Computed values

With SCAN, we obtain for a neutral vacancy on the Mo sublattice (V(Mo)) in orthorhombic zirconium molybdenum germanide (Zr2MoGe6) (space group C222) (calculated in a cell of 36 atoms) an electronic density of states near the Fermi level (within about 0.4 eV) of 0.355 states/eV per atom. With r2SCAN+SOC, we obtain for an In substitutional on Al (In(Al)) in hexagonal intermetallic SrNi3Al2 (space group P6/mmm) (substituted fraction x = 1/12) an electronic density of states near the Fermi level (within about 0.4 eV) of 0.425 states/eV per atom. When LiMnAs (P4/nmm) is measured, the ordered moment is 3.72 μB (for Mn, at 1.6 K, by neutron diffraction, on a powder). Calculations on tetragonal lithium manganese arsenide (LiMnAs) (space group P4/nmm) with LDA yield an electronic density of states near the Fermi level (within about 0.4 eV) of 0.373 states/eV per atom and a largest local magnetic moment (spin contribution) of 3.183 Bohr magnetons. With r²SCAN, we obtain for a C substitutional on P (C(P)) (site 3 of 5) in orthorhombic ordered NbAs0.125P0.875 (space group Amm2) (substituted fraction x = 1/14) an electronic density of states near the Fermi level (within about 0.4 eV) of 0.328 states/eV per atom. Calculations on a Ru substitutional on Ti (Ru(Ti)) in AlTi2C MAX phase (substituted fraction x = 1/16) with PBEsol yield an electronic density of states near the Fermi level (within about 0.4 eV) of 0.450 states/eV per atom. With PBEsol, we obtain for a neutral Rh antisite on the Hf site (Rh(Hf)) (next to 9 Hf and 4 Rh) in tetragonal intermetallic Hf4RhCu (space group P4/mmm) (calculated in a cell of 24 atoms) an electronic density of states near the Fermi level (within about 0.4 eV) of 0.768 states/eV per atom. Calculations on a neutral Nb antisite on the Ti site (Nb(Ti)) in tetragonal intermetallic Ti4Nb4Zn (space group I4/mmm) (calculated in a cell of 27 atoms) with HSE06 yield an electronic density of states near the Fermi level (within about 0.4 eV) of 0.953 states/eV per atom. Calculations on Rh2InP (space group Pmmn) with r2SCAN+SOC yield an electronic density of states near the Fermi level (within about 0.4 eV) of 0.315 states/eV per atom.